According to DFT-PBEsol, Ga$_2$Al$_2$N$_3$Sb (Pm) has a volume of 15.4 Å³/atom.

According to rev-vdW-DF2, HfSnS$_4$ (P$\bar{3}$m1) has a volume of 22.5 Å³/atom.

According to DFT-r2SCAN, TiTa$_2$NbN$_4$ (P2/m) (pressurized to 6 GPa) has a volume of 10.3 Å³/atom.

At the DFT-r2SCAN level, Ta$_2$NbVO$_{10}$ (Pm) (-1% equibiaxial strain in (100)) shows a volume of 13.3 Å³/atom.

At the PET-OMat-S (machine-learned potential) level, δ-Pd$_2$Al$_3$ (P$\bar{3}$m1) (-1.5% equibiaxial strain in (11$\bar{2}$0)) shows a volume of 16.0 Å³/atom.

At the DFT-PBEsol level, IrPt (R$\bar{3}$m) (+3% equibiaxial strain in (10$\bar{1}$0)) shows a volume of 15.0 Å³/atom.

At the SevenNet-l3i5 (machine-learned potential) level, anatase-type ZrO2 (I41/amd) shows a volume of 14.9 Å³/atom. Experiment gives ZrO2 (P21/c) a volume of 11.74 Å³/atom (diffraction).

At the DFT-PBEsol level, GeSiO4 (P21212) shows a volume of 8.5 Å³/atom.

According to PET-OMat-S (machine-learned potential), orthorhombic PtSi (Pnma) (+1% [001] uniaxial strain) has a volume of 15.4 Å³/atom. Experiment gives unstrained PtSi (Pnma) a volume of 14.79 Å³/atom (diffraction).

At the MACE-MPA-0 (machine-learned potential) level, zinc-blende CdSe (F-43m) (+1% uniaxial strain along [110]) shows a volume of 30.4 Å³/atom. When unstrained CdSe (P63mc) is measured, the volume is 28.05 Å³/atom (diffraction).

At the DFT-PBEsol level, LaYAl$_2$O$_6$ (I$\bar{4}$2m) shows a volume of 10.4 Å³/atom.

According to vdW-DF-cx, MgZnSe$_2$ (P3m1) (-0.8% equibiaxial strain in (0001)) has a volume of 25.0 Å³/atom.

According to rev-vdW-DF2, SnSiTe (P4/nmm) (+0.8% biaxial strain in the (001) plane) has a volume of 26.8 Å³/atom.

According to DFT-PBEsol, SbBN$_2$ (R3m) (-1.6% equibiaxial strain in (0001)) has a volume of 10.2 Å³/atom.

At the DFT-PBEsol level, B2 SmCd shows a volume of 27.7 Å³/atom. As measured, SmCd (Pm-3m) has a volume of 26.81 Å³/atom (diffraction).

At the PBE+D4 level, Se (Pmc2$_1$) (pressurized to 4 GPa) (remark: doubtful) shows a volume of 20.9 Å³/atom. Experiment gives Se (P21/c) at ambient pressure a volume of 30.13 Å³/atom (diffraction).